Calculated properties

formula  symmetry  case  theory  volume per atom [Å^3/atom]  expt.
Zn₄BeSe₂Te₃  Cm  1 GPa  DFT (PBEsol)  24.0  -
SiGe₇  P4̄m2  8 GPa  hybrid DFT (HSE06)  20.7  -
Pd₅FeCo₂  I4/mmm  -  DFT (r2SCAN)  13.8  -
PbCs₂F₂At₂  I4/mmm  1.5 GPa  DFT (r2SCAN)  33.3  -
W₃Nb₂V  P4/mmm  -  HISS  15.9  -
CuZn₂Pd₅  I4/mmm  -  DFT (r2SCAN)  14.1  -
AgCs₂I  R3m  -  DFT (PBEsol)  53.7  -
brownmillerite Sr2In2O5  Ima2  -  MACE-MPA-0 (machine-learned potential)  16.2  volume = 15.46 Å³/atom (diffraction)
NiCN₂ (nickel carbodiimide)  R3̄m  -  GAM  10.5  NiCN2 (P63/mmc): volume = 9.98 Å³/atom (293 K, diffraction)
Mg2AlB6  R-3m  -  DFT (PBEsol)  9.0  -
omega-phase niobium  -  -  DFT-LDA  17.5  Nb (Im-3m): volume = 18.56 Å³/atom (diffraction)
Ga₇Hg  Fm3̄m  -  DFT (PBEsol)  18.5  -